DFT results

KAgS2 (P4/mbm)
functional: HSEsol
magnetic moment: 0.00 μB per atom

Sr2ScRuO6 (Fm-3m)
functional: DFT (r2SCAN)
formation energy: -2.77 eV per atom

P2O2F4 (Cm)
functional: PBE+D3
formation energy: -2.24 eV per atom

O'3-NaMnO2
functional: hybrid DFT (HSE06)
magnetic moment: 0.00 μB per atom

CuSiO3 (Pmma)
functional: hybrid DFT (HSE06)
computed band gap: 4.14 eV
experimental value: CuSiO3 (dehydrated dioptase, R-3): band gap 3.52 eV (powder, 300 K, UV-VIS reflectance)

ThMn2SiC (Cmcm)
functional: DFT (r2SCAN)
volume: 15.7 Å³ per atom

TlCuSb2Te4 (Cmc2_1)
functional: r2SCAN+rVV10
bulk modulus: 26 GPa

YPt2Si2 (P4/nmm)
functional: DFT (r2SCAN)
density: 10.37 g/cm³
energy above competing phases: -70 meV/atom
cohesive energy: 6.13 eV/atom
states at Fermi level: 0.44 per eV per atom